Simulation summary

According to r2SCAN+rVV10, GeILa [P-3m1] has a volume per atom of 32 Å3/atom.

At the r2SCAN level, LaY [Fd-3m] shows a volume per atom of 35 Å3/atom.

At the r2SCAN+rVV10 level, AuSn4 [P4/mcc] shows a volume per atom of 25 Å3/atom. When AuSn4 (Aea2) is measured, the volume is 24.84 Å³/atom (diffraction).

At the r2SCAN level, H2MgO4Ti [Pm] shows a volume per atom of 8 Å3/atom.